Calculated properties

Crystal, Space group, System, Method, Remark, Result, lab value
Hf3SnO8, P2, -, DFT (r2SCAN), without LO-TO splitting, maximum zone-center phonon frequency (no LO-TO splitting) 774 cm-1, -
Nb5Pd4P4, I4/m, (100) surface, DFT (r2SCAN), -, work function 4.34 eV, -
Cu2HgSnTeS3, Cm, -, hybrid DFT (HSE06), -, ΔHf -0.35 eV/atom, -
Lu3SbO7, Cmcm, -, DFT (r2SCAN), -, ε_elec from r2SCAN 4.01, -
LuZrN2, R-3m, neutral N vacancy, r2SCAN with the RPA's correction, -, N vacancy formation energy with RPA correction 4.11 eV, -
Co10GeB3, Fm-3m, dilute Ga solute, DFT (r2SCAN), -, E_sol(Ga) -0.35 eV; Ga solution enthalpy at saturation 0.03 eV; change in supercell volume due to one Ga atom 1.2 Å^3, -
cubic antiperovskite Sr3AsN, -, -, r2SCAN+rVV10, -, K0 54 GPa, -
ScO2, C2/m, -, r2SCANh, -, calculated electronic band gap 4.89 eV, -
Ba2US6, P42/nmc, -, DFT (r2SCAN), -, volume 26.4 A^3/atom, "volume 25.62 Å³/atom (100 K, diffraction)"
Fe4Ni3, I4/mmm, -, DFT (r2SCAN), -, density 8.41 g/cm^3; energy relative to competing phases 11 meV/atom; cohesive energy 4.74 eV/atom; density of states at the Fermi level 0.63 per eV per atom, -
Sc5TiN6, P-1, spin-paired calculation, DFT (r2SCAN), -, density 4.50 g/cm^3; cohesive energy 6.60 eV/atom; density of states at the Fermi level 0.156 per eV per atom, -
KNbWO6, Ima2, -, DFT (r2SCAN), -, magnetization M 0.00 μB/atom, -
BaGdCl5, C2/c, "U: 5, valence: 3", "r2SCAN+U, with Gd³⁺ and U = 5 eV", -, r2SCAN+U bandgap with 4f electrons treated as valence 4.23 eV, -
MgZnSeS, P3m1, -, DFT (r2SCAN), -, K0 62 GPa, -
Sm2Ru3Ge5, P4/mnc, -, DFT (r2SCAN), -, Wulff shape elongation 1; Wulff shape flatness 1.43; largest {hkl} Wulff area fraction 43.5 %; surface energy weighted by Wulff facet area fractions 1.40 J m⁻²; formation energy ΔEf for a 5 nm crystallite -0.491 eV/atom; equilibrium crystal shape (ECS) sphericity Ψ 0.95, -
Ga2SiSe, I-42d, -, DFT (r2SCAN), -, ΔHf -0.31 eV/atom, -